Q: What does MACE-MPA-0+D3(BJ) (machine-learned potential) give for BeCd₃S₄ (#215)?
A: The volume is 21.8 Å3/atom.

Task: estimate the r2SCAN meta-GGA result for GaPd₂Si (#123).
Answer: volume 14.3 Å3/atom

Task: estimate the DFT (PBEsol) result for Hf₂Pt₃Rh (#99).
Answer: volume 16.6 Å3/atom

Q: What does PET-MAD-S 1.6 (machine-learned potential) give for Ca₄Po₃Te (#221) ((001)-plane biaxial strain: +3.6%)?
A: The volume is 36.1 Å3/atom.

Q: What does r2SCAN meta-GGA give for MnPt2 (Immm) (remark: not the ground state)?
A: The volume is 15.1 Å3/atom.

Task: estimate the rVV10 result for AsPO2F6 (P-1).
Answer: volume 13.2 Å3/atom

Q: What does MACE-MPA-0 (machine-learned potential) give for BaSr4N2S2 (C2/m)?
A: The volume is 26.9 Å3/atom.

Task: estimate the HISS result for As₂NbSn₂Ti (#99).
Answer: volume 19.3 Å3/atom

Task: estimate the DFT-LDA result for γ-N₄Si₃ (#227) (+2.4% strain applied along the [001] axis).
Answer: volume 8.3 Å3/atom
Experiment gives unstrained N4Si3 (P63/m) a volume of 10.39 Å³/atom (150 K, diffraction).

Q: What does DFT-LDA give for As₄Ga₃In₂N (#160)?
A: The volume is 21.7 Å3/atom.

Q: What does r2SCAN meta-GGA give for O₁₂Sc₅WY (#1) ((001)-plane biaxial strain: -1%)?
A: The volume is 11.6 Å3/atom.

Task: estimate the HSE06+D3 result for AlClSe (#156).
Answer: volume 26.7 Å3/atom

Task: estimate the HISS result for ordered Mg₀.₅Hg₀.₅S (#156).
Answer: volume 24.0 Å3/atom

Q: What does r2SCAN+rVV10 give for Cd2MnI6 (P-31m)?
A: The volume is 35.1 Å3/atom.

Q: What does HSE06 hybrid DFT give for Mo₂NbRh (#40)?
A: The volume is 15.6 Å3/atom.

Q: What does BLYP give for CdPb₄Se₅ (#87)?
A: The volume is 31.0 Å3/atom.